Calculated properties

## delafossite ScCuO2 [R-3m]
r²SCAN-L results
calculated band gap: 2.37 eV
measured: optical gap 3.88 eV (3-layer polytype, powder, UV-vis absorption spectra)